crystal & symmetry & theory & mean atomic volume [A^3/atom] & lab value \\
\hline
CaLu2O4 & Fd-3m & HSE06 & 15.1 & CaLu2O4 (Pnma): volume = 13.29 Å³/atom (diffraction) \\
Y3Se4 & C2/m, monoclinic & r2SCAN+rVV10 & 26.6 & - \\
Pd4SrSb2 & I4/mcm, tetragonal & r2SCAN+rVV10 & 20.1 & - \\
In3AsSe3 & R3m & r2SCAN+rVV10 & 27.6 & - \\
MgGa2Te2Se2 & C2 & HSE06 & 29.2 & - \\
ZnCN2 & I-42d & HSE06+D3 & 13.0 & volume = 13.16 Å³/atom (293 K, diffraction) \\
In3Zr5 & P6_3/mcm, hexagonal & r2SCAN & 23.0 & - \\
Nb2Ni3Se8 & Pbam & r2SCAN & 21.6 & - \\
Hf3CAs & Cmcm, orthorhombic & r2SCAN & 16.5 & - \\
Zr4BN & Imma & r2SCAN & 17.6 & - \\
Cu2La3Ge4 & P-62m, hexagonal & r2SCAN & 22.4 & - \\
Ba5GeBr4 & I4/m, tetragonal & r2SCAN & 37.6 & - \\
Cu2SrSb2 & P4/nmm, tetragonal & r2SCAN & 22.4 & - \\
Zr4CN & Imma, orthorhombic & r2SCAN & 16.9 & - \\
Mo2Te3Se & P3m1 & rev-vdW-DF2 & 24.1 & - \\
FeCo5Ga2 & R-3m & r2SCAN & 11.5 & - \\